crystal & space group & case & method & result & experiment \\
\hline
theta-TaN & P$\bar{6}$m2, no. 187 & S$_{N}$ center, 1 in 18 & r2SCAN+SOC & density of states within about 0.4 eV of the Fermi energy 0.082 states/eV per atom & - \\
zircon-type YAsO$_{4}$ & I4$_{1}$/amd, no. 141 & - & LDA & atomic volume 12.6 Å³/atom & volume 12.40 Å³/atom (diffraction) \\